Zr2TlGe2Te2 [#139] by r2SCAN -> V/N 24.3 Å³ per atom
SmAcAl [#62] by r2SCAN -> V/N 32.0 Å³ per atom
Sr2FeSbO6 [C2/m] by r²SCAN+U -> V/N 12.5 Å³ per atom
rock salt barium selenide [#225] by HSEsol -> V/N 35.4 Å³ per atom; vs measured: volume 35.94 Å³/atom (diffraction)
Sr2HgSn [#225] by r2SCAN -> V/N 32.7 Å³ per atom
aluminum nitride (AlN) [#225] by HSE06 -> V/N 8.2 Å³ per atom; vs measured: AlN (P63mc): volume 10.43 Å³/atom (diffraction)
monoclinic arsenic selenide by r2SCAN -> V/N 28.2 Å³ per atom; vs measured: volume 25.62 Å³/atom (diffraction)
YCo2 [#129] by PBE -> V/N 17.5 Å³ per atom; vs measured: YCo2 (Fd-3m): volume 15.65 Å³/atom (diffraction)
BaCeN2 [#194] by PBE -> V/N 18.6 Å³ per atom
MnI2 [Pbcn] by r²SCAN+U+rVV10 -> V/N 33.2 Å³ per atom
Li2MgTl [F-43m] by r2SCAN -> V/N 19.6 Å³ per atom; vs measured: Li2MgTl (Fm-3m): volume 19.68 Å³/atom (diffraction)
Rb2FeO3 [#15] by r2SCAN -> V/N 16.8 Å³ per atom
MnIrAs [#189] by r²SCAN+rVV10 -> V/N 15.1 Å³ per atom
C2NS2Cl3 [#11] by r²SCAN+D4 -> V/N 21.4 Å³ per atom; vs measured: C2NS2Cl3 (P212121): volume 20.87 Å³/atom (193 K, diffraction)
Na2LiCoO4 [#2] by r2SCAN -> V/N 9.7 Å³ per atom
Zr5SnSb3 [#38] by r2SCAN -> V/N 22.3 Å³ per atom